Computed values

According to PBEsol, PtSn4-type IrSn4 (-1.5% biaxial strain in the (001) plane) has an average of the two in-plane principal stresses (tension taken as positive) of -2.636 GPa.
At the LDA level, SbTaBi2Cl2 (P-6m2) shows a near-Fermi-level density of states (DOS, window half-width ≈ 0.2 eV) of 0.462 states/eV per atom.
At the PBE+U level, Eu2MgMoO6 (Fm-3m) shows a formation enthalpy of -2.87 eV per atom.
According to optB86b-vdW, Ge2Sc2Te5 (P-3m1) has a hole eff. mass (directional harmonic avg.) of 0.796 mₑ.
At the PET-OMat-S (machine-learned potential) level, NbSiC2 (P63mc) (remark: without LO-TO splitting) shows a highest-frequency Γ mode without LO–TO splitting of 715 cm-1.
In the lab, Sr0.5Ba0.5TiO3 (alloy, Pm-3m) shows a smallest direct gap of 3.96 eV (film, optical transmittance). According to PBE0, ordered Sr0.5Ba0.5TiO3 (P4/mmm) (-2% biaxial strain in the (001) plane) has a calculated minimum vertical band gap of 4.280 eV.
According to HSE06@PBE, ordered Cd0.5Mg0.5F2 (Cmmm) has a calculated minimum vertical band gap of 6.521 eV.
At the PET-MAD-S 1.6 (machine-learned potential) level, a sheet of InGaSe2 (+3.2% uniaxial strain along a shortest lattice vector) shows an energy relative to the unstrained structure of 5.851 meV/atom and a σ_2D (uniaxial, tensile positive) of 1.720 N/m.
According to rev-vdW-DF2, AsTe (Fm-3m) (+1% biaxial strain in the (001) plane, other dimensions held) has a near-Fermi-level density of states (DOS, window half-width ≈ 0.2 eV) of 0.588 states/eV per atom, an average Fermi velocity of 14.13 10⁵ m/s, an energy relative to the unstrained structure of 2.665 meV/atom and an average of the two in-plane principal stresses (tension taken as positive) of 1.535 GPa.
At the PET-OMat-S (machine-learned potential) level, MnSe2 (Pa-3) shows an atomic volume of 16.4 Å^3/atom.
At the GFN1-xTB (tight binding) level, Ag3Cl2Br (Immm) shows a B_0 of 59 GPa.
According to PBE, FeZnPBr (Pm) (-0.8% biaxial strain in the (100) plane) has a total magnetic moment per atom of 0.00 μB/atom.
According to r2SCAN, HgSn4S2Te3 (I4mm) (at 1 GPa) has a near-Fermi-level density of states (DOS, window half-width ≈ 0.2 eV) of 0.263 states/eV per atom.
According to PET-OMat-S (machine-learned potential), Nd2Zn3Tl3 (Pmmm) (+0.8% biaxial strain in the (010) plane) has an atomic volume of 24.7 Å^3/atom.
When unstrained GeTe (Fm-3m) is measured, the volume is 27.27 Å³/atom (diffraction). At the LDA level, α-GeTe (+1.6% biaxial strain in the (11-20) plane) shows an atomic volume of 26.7 Å^3/atom.
According to PW91, TiTaSi2 (Pmmm) (on the lattice of TiVSi2) has a near-Fermi-level density of states (DOS, window half-width ≈ 0.2 eV) of 0.538 states/eV per atom and an average Fermi velocity of 5.217 10⁵ m/s.
According to PET-OMAD-S (machine-learned potential), ordered K0.5Na0.5MgAs (P4mm) (+3% biaxial strain in the (100) plane) has an energy relative to the unstrained structure of 8.853 meV/atom and an average of the two in-plane principal stresses (tension taken as positive) of 1.761 GPa.
According to r2SCAN, Ti3VSi8 (Amm2) (-1.6% biaxial strain in the (001) plane) has a near-Fermi-level density of states (DOS, window half-width ≈ 0.4 eV) of 0.330 states/eV per atom, an energy relative to the unstrained structure of 8.733 meV/atom and an average of the two in-plane principal stresses (tension taken as positive) of -6.471 GPa.
According to PBEsol, AgAuSn8 (C222) has an atomic volume of 24.9 Å^3/atom.
At the revPBE+D3(BJ) level, AgCu2AuSn2 (I4mm) (+2% biaxial strain in the (100) plane) shows a near-Fermi-level density of states (DOS, window half-width ≈ 0.2 eV) of 0.343 states/eV per atom.
According to PBE+D3(BJ), WSeTe (P63mc) (+0.75% biaxial strain in the (0001) plane) (remark: doubtful) has a mean electronic dielectric constant ε_∞ of 15.09.
According to PBE+D3(BJ), Ga2TeSe (P63mc) (-3% biaxial strain in the (0001) plane) has a lowest q = 0 optical phonon frequency ν_opt (minus sign if imaginary) of 15.93 cm-1.
According to PBE, GaAlNAs (Pmm2) (+0.75% biaxial strain in the (001) plane) has a near-Fermi-level density of states (DOS, window half-width ≈ 0.2 eV) of 0.150 states/eV per atom, an average Fermi velocity of 4.407 10⁵ m/s, an energy relative to the unstrained structure of 0.557 meV/atom and an average of the two in-plane principal stresses (tension taken as positive) of 0.863 GPa.
At the PBEsol level, MoRhIr2 (P3m1) shows an atomic volume of 14.2 Å^3/atom.
According to HSE06, ordered Sn0.25Ge0.75Se (Cm) (remark: doubtful: the step to a band edge, which was taken from another method's bands, may not hold here) has a calculated energy gap of 0.00 eV.
At the PBE level, ordered Ge0.5Si0.5O2 (P2_1) (+2% uniaxial strain along [100]) shows an energy relative to the unstrained structure of 0.827 meV/atom and a uniaxial stress (tension positive) of 1.093 GPa.
At the PBEsol level, Pb2ZrRuO6 (C2/m) shows a near-Fermi-level density of states (DOS, window half-width ≈ 0.2 eV) of 0.297 states/eV per atom, a spin polarization near the Fermi level of -94.79 % and a largest atomic spin magnetic moment of 1.056 μ_B.
At the r²SCAN+rVV10 level, CuFeC2O6 (R-3) (on the lattice of MnFeC2O6) shows a largest atomic spin magnetic moment of 3.820 μ_B.
According to PBEsol, Hf3CoRu2B3 (Amm2) (-1% biaxial strain in the (100) plane) has a near-Fermi-level density of states (DOS, window half-width ≈ 0.2 eV) of 0.295 states/eV per atom, an energy relative to the unstrained structure of 3.839 meV/atom and an average of the two in-plane principal stresses (tension taken as positive) of -4.640 GPa.
According to MACE-MPA-0 (machine-learned potential), SnSi5 (P3m1) has a Hill shear modulus of 35.64 GPa, a modulus of elasticity (Hill average) of 92.51 GPa, a C11 of 127.2 GPa, a C12 of 50.90 GPa, a C13 of 45.57 GPa and a C33 of 148.8 GPa.
According to MACE-MPA-0 (machine-learned potential), VMoTe2 (P-3m1) has a Hill shear modulus of 35.73 GPa, a modulus of elasticity (Hill average) of 93.34 GPa, a C11 of 113.0 GPa, a C12 of 68.08 GPa, a C13 of 61.22 GPa and a C33 of 115.0 GPa.
According to LDA+SOC, NiAgCu2 (P2_1/m) has a near-Fermi-level density of states (DOS, window half-width ≈ 0.2 eV) of 0.523 states/eV per atom.